Calculated properties

Task: estimate the r²SCAN result for Gd1 Ir1 O3 (space group P2₁/c, monoclinic).
Answer: mean atomic volume 13.3 Å³/atom

Q: What does r²SCAN give for Mg3 Mo1 N4 (space group P-1, triclinic)?
A: The mean atomic volume is 10.8 Å³/atom.

Task: estimate the r²SCAN result for B6 Co1 Mn22 (space group Fm-3m, cubic).
Answer: mean atomic volume 11.1 Å³/atom

Q: What does r²SCAN give for Ta2W2C3 (space group R-3m)?
A: The mean atomic volume is 11.8 Å³/atom.

Task: estimate the r²SCAN+U result for Cu2 F6 Fe1 (space group P2₁, monoclinic).
Answer: mean atomic volume 11.7 Å³/atom

Task: estimate the HSE result for Ag1 B2 Fe2 Ni3 O10 (space group Pbam, orthorhombic).
Answer: mean atomic volume 9.8 Å³/atom

Task: estimate the r²SCAN+rVV10 result for Zn9Be2Mn2As2Te10 (space group P42/nmc).
Answer: mean atomic volume 25.5 Å³/atom

Task: estimate the r²SCANh result for Au1 Sc1 Si1 (space group F-43m, cubic).
Answer: mean atomic volume 19.3 Å³/atom
In experiments on Au1 Sc1 Si1 (P-6m2), the volume is 17.42 Å³/atom (diffraction).

Q: What does r²SCAN give for In2NbO5 (space group Cmm2)?
A: The mean atomic volume is 16.1 Å³/atom.

Task: estimate the r²SCAN+rVV10 result for La1 Nb1 Se4 (space group P2/c, monoclinic).
Answer: mean atomic volume 26.6 Å³/atom

Q: What does r²SCANh give for Li1 Mn1 P1 (space group R-3m, rhombohedral)?
A: The mean atomic volume is 16.8 Å³/atom.

Q: What does r²SCAN+rVV10 give for F1 N1 Pb2 Sr6 (space group P4/mmm, tetragonal)?
A: The mean atomic volume is 28.6 Å³/atom.